Crystal; Space group; System; measured; Theory; Remark; Result
PtCoSi4; R-3m, rhombohedral; -; -; SevenNet-l3i5 (machine-learned potential); without LO-TO splitting; top optical phonon 380 cm-1
ZrVC2; R-3m; -; -; DFT (r2SCAN); doubtful: it includes the strain energy of another functional's geometry; energy of formation -0.72 eV/atom
cubic BaZrO3; Pm-3m; -2.4% uniaxial strain along [001]; -; rigid-ion Morse (force field); -; "energy relative to the unstrained cell 10.20 meV/atom; uniaxial stress, positive in tension -9.623 GPa"
InNaO; P4/mmm, tetragonal; -; -; PW91; -; "density of states within about 0.4 eV of the Fermi level 0.238 states/eV per atom; highest zone-centre vibration of the computed cell 317.4 cm⁻¹"
GaAl2Sb3; I-4m2, tetragonal; +0.5% uniaxial strain along [001]; -; DFT (PBEsol); without LO-TO splitting; top optical phonon 334 cm-1
4H-SiC; P63mc; started as P63mc; SiC (cubic, F-43m): smallest direct gap = 6.0 eV (300 K); WC; -; calculated smallest direct gap 3.265 eV
PdHfO3; R-3, rhombohedral; +1% uniaxial strain along [0001]; -; DFT (PBE); -; "density of states within about 0.2 eV of the Fermi level 1.074 states/eV per atom; energy relative to the unstrained cell 0.457 meV/atom; uniaxial stress, positive in tension 1.149 GPa"
CeRhCd2In3; P-4m2, tetragonal; +1% biaxial strain in the (100) plane; -; DFT (PBEsol); -; volume 22.8 Å³/atom
alpha-SnO; P4/nmm, tetragonal; +0.8% uniaxial strain along [001]; -; DFT (LDA); without LO-TO splitting; top optical phonon 472 cm-1
CsCu2F3; Cmcm, orthorhombic; -; -; PBE+rVV10L; doubtful; hole mass (harmonic mean over directions) 3.565 m_e
CoPtNi2; Cmmm, orthorhombic; -; -; DFT (r2SCAN); -; net moment 0.94 μB/atom
SnPtSe4; P2/c, monoclinic; -; -; MS2; doubtful: it includes the strain energy of another functional's geometry; energy of formation -0.41 eV/atom
Ir2Ni2SiGe3; Pm; -; -; DFT (PBE); doubtful: the k-mesh, or the interpolation on it, may be too coarse; density of states within about 0.2 eV of the Fermi level 0.363 states/eV per atom
Cu2P2S7; C2/m, monoclinic; -; -; DFT (PBEsol); -; energy of formation -0.01 eV/atom
LaMnAu2; P4/mmm, tetragonal; -1% biaxial strain in the (001) plane; -; PET-OMat-S (machine-learned potential); -; "energy relative to the unstrained cell 0.956 meV/atom; mean in-plane stress, positive in tension -0.707 GPa"
rocksalt RbBr; Fm-3m, cubic; at 0.5 GPa; RbBr (Fm-3m) at ambient pressure: band gap = 7.2 eV; GW (G₀W₀@PBE); -; calculated smallest direct gap 6.745 eV
NaLaFeTaO6; F-43m, cubic; at 6 GPa; -; DFT (PBEsol); -; density of states within about 0.2 eV of the Fermi level 0.364 states/eV per atom
SnP; P-3m1, trigonal; -; -; PBE+D3(BJ); -; volume 25.4 Å³/atom
NbWMoC3; P-6m2, hexagonal; P-6m2 order with 0% unlike pairs; -; DFT (PBEsol); -; volume 10.5 Å³/atom
GdTa3O9; P21/m; -; -; PBE+U; -; net moment 0.54 μB/atom
B1 YSb; -; -; -; DFT (PBEsol); -; "density of states within about 0.2 eV of the Fermi level 0.150 states/eV per atom; shear modulus (Hill average) 37.92 GPa; Young's modulus (Hill average) 95.34 GPa; elastic constant C11 162.7 GPa; elastic constant C12 16.86 GPa; elastic constant C44 23.70 GPa"
Bi2SbSe3; P3m1, trigonal; on the lattice of Bi2SbTe3; -; PBE+D3(BJ); -; calculated band gap 0.00 eV
HfTiNbN3; Cmmm, orthorhombic; -; -; DFT (r2SCAN); doubtful: it includes the strain energy of another functional's geometry; energy of formation -1.71 eV/atom
Zn3GeO4; R3m, rhombohedral; +0.5% biaxial strain in the (0001) plane; -; rev-vdW-DF2; -; volume 12.6 Å³/atom